PBEsol gives Ru5Co3 (P3m1) a volume of 12.3 A^3/atom. PET-OMat-S (machine-learned potential) gives Ca6Sb5P (P31m) a volume of 31.6 A^3/atom. SevenNet-l3i5 (machine-learned potential) predicts that Heusler SnNi2Ti has a volume of 14.3 A^3/atom. Experimentally, it has a volume of 14.11 Å³/atom (diffraction). PBEsol gives TaNbPt2Si2 (Pmn21) a volume of 14.9 A^3/atom. HSE06 predicts that cotunnite-type manganese(II) fluoride (remark: not the ground state) has a volume of 11.3 A^3/atom. In the lab, MnF2 (P42/mnm) shows a volume of 13.10 Å³/atom (diffraction). PET-MAD-S 1.6 (machine-learned potential) predicts that Sr6Ca6SnSi5 (P-6) has a volume of 31.0 A^3/atom. HSE06 gives M-yttrium tantalate (C2/c) a volume of 12.2 A^3/atom. Experiment gives YTaO4 (P2/c) a volume of 12.21 Å³/atom (diffraction). rev-vdW-DF2 predicts that BiSbSTe2 (Cm) has a volume of 30.6 A^3/atom. MACE-MPA-0 (machine-learned potential) predicts that lanthanum tin telluride (La5SnTe4) (I4/m) has a volume of 34.5 A^3/atom. HSE06 predicts that Ni2ZnSn3Pb intermetallic (Cm) has a volume of 20.1 A^3/atom. PET-MAD-S 1.6 (machine-learned potential) predicts that Ti5Al intermetallic (Cmmm) has a volume of 16.9 A^3/atom. r2SCAN+D3(BJ) gives K4In4AsP3 (P1) a volume of 29.0 A^3/atom. r²SCAN predicts that double perovskite CdBa2TeO6 has a volume of 14.7 A^3/atom. PET-OMat-S (machine-learned potential) gives Ag3CuSi2Se6 (P1) a volume of 24.4 A^3/atom. PET-OMat-S (machine-learned potential) predicts that MgPb2GeSe4 (Pmm2) has a volume of 26.1 A^3/atom. PET-MAD-S 1.6 (machine-learned potential) predicts that HfIr2In intermetallic (I4/mmm) has a volume of 16.9 A^3/atom. r²SCAN gives Ta4Re2MoIr intermetallic (Pmmm) a volume of 16.3 A^3/atom. SevenNet-l3i5 (machine-learned potential) predicts that ordered Ga0.5Al0.5Sb0.5As0.5 (P1) has a volume of 26.9 A^3/atom. MACE-MPA-0 (machine-learned potential) predicts that CdHgS2 (P4/mmm) has a volume of 21.5 A^3/atom. PET-OMat-S (machine-learned potential) gives Rb5TlCl2Br4 (Cm) a volume of 40.6 A^3/atom. r²SCAN gives scandium tungsten bismuth oxide (Sc2WBiO8) (Cmmm) a volume of 12.5 A^3/atom. r²SCAN gives BaPt4In6 intermetallic (I-42m) a volume of 23.0 A^3/atom. PET-OMat-S (machine-learned potential) predicts that NiPt7Al4 (Pm) has a volume of 14.5 A^3/atom. PBEsol gives c-boron nitride a volume of 5.9 A^3/atom. In the lab, it shows a volume of 5.91 Å³/atom (diffraction). Stillinger-Weber (force field) gives ordered Hg0.2Zn0.8S0.4Se0.6 (Cm) a volume of 22.6 A^3/atom. PBEsol gives Ti2IrRh intermetallic (Cmcm) a volume of 14.9 A^3/atom. PBEsol predicts that ordered ScSe0.8S0.2 (I4/m) has a volume of 19.2 A^3/atom. r²SCAN predicts that NbTl2CsTe3Se (Cm) has a volume of 39.0 A^3/atom. MACE-MPA-0 (machine-learned potential) gives VAu intermetallic (P2_1/m) (remark: doubtful) a volume of 15.7 A^3/atom. PET-OMat-S (machine-learned potential) gives MgY2Ag intermetallic (P4/mmm) a volume of 25.6 A^3/atom. HSE06 gives Sn2RbKSO2 (C2/m) a volume of 27.0 A^3/atom. PBEsol predicts that magnesium manganese oxide (Mg3MnO4) (I4/mmm) (remark: not the ground state) has a volume of 9.7 A^3/atom.